## cubic CrInCs2Cl6 (Fm-3m, cubic)
MACE-MPA-0 (machine-learned potential) results
remark: not the ground state
cell volume per atom: 31.7 Å^3/atom

## orthorhombic Bi2MgBa2 (Cmc21, orthorhombic)
MACE-MPA-0+D3(BJ) (machine-learned potential) results
cell volume per atom: 38.9 Å^3/atom

## tetragonal ZnAu2Y3 (P4/mmm, tetragonal)
r²SCAN+SOC results
cell volume per atom: 22.8 Å^3/atom

## tetragonal AlLiSe2 (P-4m2, tetragonal)
PBEsol results
cell volume per atom: 22.6 Å^3/atom

## monoclinic Pt2La3CaSi2 (Pm, monoclinic)
PET-OMAD-S (machine-learned potential) results
cell volume per atom: 24.7 Å^3/atom

## hexagonal MnSc6As2 (P-62m, hexagonal)
r2SCAN results
cell volume per atom: 19.8 Å^3/atom

## cubic Al2FeMn (Fm-3m, cubic)
PBEsol results
cell volume per atom: 12.0 Å^3/atom

## orthorhombic PdCaP (Amm2, orthorhombic)
r2SCAN results
cell volume per atom: 19.9 Å^3/atom

## ZrCr2Al4 (I4/mmm)
PBEsol results
cell volume per atom: 14.7 Å^3/atom

## hexagonal ZnRbP (P-6m2, hexagonal)
r2SCAN results
cell volume per atom: 26.1 Å^3/atom

## monoclinic Sn2RhCa (P21/m, monoclinic)
HSE06 results
cell volume per atom: 22.0 Å^3/atom

## tetragonal Sr3BaSb2O (I4mm, tetragonal)
HSE06 results
cell volume per atom: 32.0 Å^3/atom

## monoclinic Sn2In2O7 (C2/m, monoclinic)
MACE-MPA-0 (machine-learned potential) results
cell volume per atom: 15.5 Å^3/atom

## In2BiSbS4 (P2/m)
MACE-MPA-0 (machine-learned potential) results
cell volume per atom: 25.7 Å^3/atom

## orthorhombic AlZnAu2La (F222, orthorhombic)
r²SCAN+SOC results
cell volume per atom: 20.8 Å^3/atom

## monoclinic Cd2Au6Mn (C2/m, monoclinic)
PET-OMat-S (machine-learned potential) results
remark: not the ground state
cell volume per atom: 18.2 Å^3/atom

## RuB2 (Pmmn)
PBEsol results
cell volume per atom: 8.8 Å^3/atom
measured: volume = 8.97 Å³/atom (diffraction)

## Tl2CrFCl3 (Immm)
SevenNet-l3i5 (machine-learned potential) results
cell volume per atom: 25.6 Å^3/atom

## orthorhombic Sn2STe (Pmc21, orthorhombic)
LDA results
cell volume per atom: 26.9 Å^3/atom

## orthorhombic Ru3NiIr12 (Immm, orthorhombic)
PET-OMat-S (machine-learned potential) results
cell volume per atom: 14.2 Å^3/atom

## Sc2HfZrRh12 (I4/mmm)
PBEsol results
cell volume per atom: 14.8 Å^3/atom

## monoclinic Ga2In3P5 (Cm, monoclinic)
PBEsol results
cell volume per atom: 23.2 Å^3/atom

## tetragonal Bi4Sc4TeSe3 (I4mm, tetragonal)
PET-MAD-S 1.6 (machine-learned potential) results
cell volume per atom: 25.6 Å^3/atom

## RbAg3Te2 (C2/m)
r2SCAN results
cell volume per atom: 36.6 Å^3/atom

## cubic RhPS (P213, cubic)
PBEsol results
cell volume per atom: 14.9 Å^3/atom

## orthorhombic SnAu4PdAs2 (Immm, orthorhombic)
r2SCAN results
cell volume per atom: 19.3 Å^3/atom

## orthorhombic Pd2LaSrAs2 (Imm2, orthorhombic)
PBEsol results
cell volume per atom: 22.2 Å^3/atom

## monoclinic Cr2Nb2V2Ti (C2/m, monoclinic)
MACE-MPA-0 (machine-learned potential) results
cell volume per atom: 14.7 Å^3/atom

## rhombohedral Ni2Se3 (R-3c, rhombohedral)
vdW-DF3-opt1 results
cell volume per atom: 17.0 Å^3/atom

## ceria (CeO2) (Fm-3m, cubic)
HSE06 results
cell volume per atom: 13.1 Å^3/atom
measured: volume = 13.19 Å³/atom (295 K, diffraction)

## monoclinic Be8Rb2AsP5 (P2/m, monoclinic)
PBEsol results
cell volume per atom: 16.2 Å^3/atom

## cubic CaHF (F-43m, cubic)
r2SCAN results
cell volume per atom: 13.4 Å^3/atom